SiSn (Pm-3m) was studied in PBEsol, where its mean Fermi velocity equals 13.62 10⁵ m/s and its energy relative to the P3m1 structure equals 266.6 meV/atom.
InGa3Al2N6 (P3m1) was studied in LDA, where its calculated smallest direct gap equals 1.169 eV.
CsHg4As3 (P4/mmm) (on the lattice of CsCd4As3) was studied in PBE, where its lowest optical phonon at the zone centre (negative if imaginary) equals -66.90 cm⁻¹.
Within r2SCAN, LaGe2 (P6/mmm) is found to have a volume of 24.2 Å³ per atom.
Within PBEsol, InSc₂BN₄ (Cm, #8) (constrained to the InAl₂BN₄ lattice) is found to have a mean distance to the nearest neighbour of 1.760 Å and a mean distance from the Sc site to its 4 nearest neighbours of 1.995 Å.
Within r2SCAN, SnGe (I4̄m2, #119) is found to have a volume of 23.1 Å³ per atom.
NbMoN₂ (P3̄m1, #164) (uniaxial strain ε = -1% along [0001]) was studied in revTPSS, where its density of states within about 0.2 eV of the Fermi level equals 0.398 states/eV per atom.
Within PET-MAD-S 1.6 (machine-learned potential), TaWCo₆ (P6̄m2, #187) (uniaxial strain ε = +2.4% along [112̄0]) is found to have an energy relative to the unstrained cell of 6.808 meV/atom and a uniaxial stress, positive in tension of 7.743 GPa.
Within PBEsol, CdHgZn₃S₅ (R3m, #160) (-2.25% biaxial strain in (112̄0), no Poisson relaxation) is found to have a mean electron effective mass of 0.13 electron masses.
Within PET-OMat-S (machine-learned potential), hexagonal CdTe is found to have a shear modulus (Hill average) of 12.80 GPa, a Young's modulus (Hill average) of 33.93 GPa, an elastic constant C11 of 50.99 GPa, an elastic constant C12 of 26.73 GPa, an elastic constant C13 of 19.30 GPa and an elastic constant C33 of 57.93 GPa. Measurements on CdTe (F-43m) find a shear modulus of 14.2 GPa. Measurements on CdTe (zincblende, F-43m) find a Young's modulus of 37 GPa.
Within r2SCAN+rVV10, GeC (P6₃/mmc, #194) is found to have a formation energy of 0.80 eV per atom.
Rb3CsCl3I (Pm-3m) was studied in HSE06@PBE, where its calculated band gap equals 5.38 eV.
In2Ga2AlN5 (Imm2) was studied in MACE-MPA-0 (machine-learned potential), where its volume equals 13.0 Å³ per atom.
Within LDA, MnFe2Pd4Ni5 (Pmm2) (+2% biaxial strain in the (001) plane, other dimensions held) is found to have a net magnetic moment of 1.17 μB per atom.
CoPtCu (P3m1) was studied in EAM (force field) (remark: without LO-TO splitting), where its highest zone-center phonon frequency equals 262 cm⁻¹.
Within LDA, orthorhombic RuB₂ (uniaxial strain ∥ [100]: -2.4%, transverse dimensions constant) is found to have a density of states within about 0.2 eV of the Fermi level of 0.200 states/eV per atom.
Within MACE-MPA-0+D3(BJ) (machine-learned potential), LuGaO3 (P63/mmc) (-3.6% uniaxial strain along [1-100]) is found to have a volume of 11.8 Å³ per atom.
Within GFN1-xTB (tight binding), HfTi₅C₃N₃ (Pm, #6) (shear strain of +3% between the [001] and [010] directions) is found to have an energy relative to the unstrained cell of 3.209 meV/atom and a shear stress of 3.479 GPa.
Within revPBE, Fe3Pt2Co3 (P-4m2) (+1% biaxial strain in the (001) plane) is found to have a calculated band gap of 0.00 eV.
LuIn3 (Pm-3m) was studied in PBE (remark: doubtful), where its density equals 8.794 g/cm³.
BN (P-6m2) (-3% uniaxial strain along [11-20]) was studied in GFN1-xTB (tight binding) (remark: without LO-TO splitting), where its highest zone-center phonon frequency equals 1336 cm⁻¹. When unstrained BN (hexagonal, AA' stacking, P63/mmc) is measured, the highest zone-centre phonon is 1367 cm⁻¹ (infrared spectroscopy).
PdGeO₂ (R3̄m, #166) (-2.4% (0001) biaxial strain) was studied in PBEsol, where its strain normal to the (0001) plane equals 2.644 %.
Within LDA, FeBN₂ (P3̄m1, #164) is found to have a volume of 9.5 Å³ per atom.
W₄S₇Se (P3m1, #156) (uniaxial strain ε = -3% along [112̄0]) was studied in optB88-vdW, where its hole mass (harmonic mean over directions) equals 1.011 m_e.
Within r2SCAN, 15R-ZnS is found to have a density of 4.137 g/cm³, a mean distance to the nearest neighbour of 2.333 Å, a lattice constant a of 3.808 Å, a lattice constant c of 46.72 Å and a shortest distance from Zn to another atom of 2.332 Å. Experiment gives it a = 3.82, c = 46.8 Å (15R, hexagonal axes). Experiment gives ZnS (phase not stated) a density of 4.09 g/cm³ (300 K).
Within Stillinger-Weber (force field), Cd₃SSeTe (P3m1, #156) (+3% biaxial strain in (0001), no Poisson relaxation) is found to have a lowest optical phonon at the zone centre (negative if imaginary) of 53.31 cm⁻¹.
CrWN₂ (P6₃/mmc, #194) was studied in MACE-MPA-0 (machine-learned potential), where its volume equals 9.4 Å³ per atom.
Within WC, AgAl3 (Pm-3m) is found to have a formation energy of 0.02 eV per atom.
GaAl2N3 (P3m1) (-3% biaxial strain in the (0001) plane) was studied in PBE, where its lattice constant a equals 3.063 Å, its lattice constant c equals 15.52 Å, its density equals 4.364 g/cm³, its mean distance to the nearest neighbour equals 1.888 Å, its shortest distance from Ga to its first shell of neighbours equals 1.909 Å and its longest distance from Ga to its first shell of neighbours equals 1.973 Å.
MgGeAs₂ (Pna2₁, #33) was studied in BLYP+D3, where its hole mass (harmonic mean over directions) equals 0.166 m_e.
LiLaSb₂ (P4/nmm, #129) was studied in PBE (remark: doubtful), where its density of states within about 0.2 eV of the Fermi level equals 0.237 states/eV per atom.
Ru2CuNi (Pmmm) (-1.5% biaxial strain in the (001) plane) was studied in PBEsol, where its density of states within about 0.2 eV of the Fermi level equals 1.121 states/eV per atom, its mean Fermi velocity equals 3.390 10⁵ m/s, its energy relative to the unstrained cell equals 4.177 meV/atom and its mean in-plane stress, positive in tension equals -3.795 GPa.